Calculations on ZnSnO2 [P4mm, #99] with PBE+D3(BJ) yield an a of 3.888 Å, a lattice constant c of 4.438 Å, a ρ_calc of 5.349 g/cm^3 and a nearest-neighbor distance averaged over all atoms of 2.075 Å.

With r2SCAN, we obtain for coloradoite (mercury telluride) an average volume per atom of 35.6 Å^3/atom. In experiments on it, the volume is 33.50 Å³/atom (diffraction).

Calculations on In2Ga6Te3Se5 [P3m1] (at 1 GPa) with HSE06@PBE yield a calculated bandgap energy of 1.04 eV.

With r2SCAN, we obtain for TaSiC2 [P6_3mc, #186] an average volume per atom of 12.3 Å^3/atom.

Calculations on L21 Ni2MnSb with PBE yield a magnetization M of 0.96 μB/atom. Measurements on it find a saturation moment per atom of 0.88 μB (L2_1).

Calculations on GaB2N2As [P3m1, #156] (pressure: 10 GPa) with r2SCAN yield an average volume per atom of 9.9 Å^3/atom.

Calculations on Heusler Co2MnSi [Fm-3m] (+6.75% shear strain between [110] and [001]) with r2SCAN yield an electronic density of states near the Fermi level (within about 0.2 eV) of 0.274 states/eV per atom, an average Fermi velocity of 5.768 10⁵ m/s, a spin polarisation near the Fermi level of 98.94 % and a maximum local spin moment of 3.045 μB. Experimentally, unstrained Co2MnSi (L21, Fm-3m) has an ordered moment of 3.6 μB (for Mn).

With PBE, we obtain for Fe3GaBi [R-3m, #166] (+0.8% (0001) biaxial strain) an a of 5.407 Å, a lattice constant c of 18.53 Å, a ρ_calc of 9.476 g/cm^3, a nearest-neighbor distance averaged over all atoms of 2.576 Å, a d_min(Bi–first shell) of 2.738 Å and a d_max from Bi to its first coordination shell of 3.551 Å.

With rev-vdW-DF2, we obtain for TiSi2O6 [C2, #5] (remark: doubtful) an average electron effective mass of 6.08 mₑ.

Calculations on CaGaGeH [P3m1, #156] with PBE yield an average volume per atom of 17.9 Å^3/atom. When it is measured, the volume is 17.90 Å³/atom (diffraction).

With PBE+D3(BJ), we obtain for Ga2TeSe [P3m1] (at 2 GPa) (remark: doubtful) an average electron effective mass of 0.07 mₑ.

Calculations on ordered Mg0.375Zn0.625O [P3m1, #156] (+3% [1-100] uniaxial strain) with PBEsol yield an average electron effective mass of 0.24 mₑ.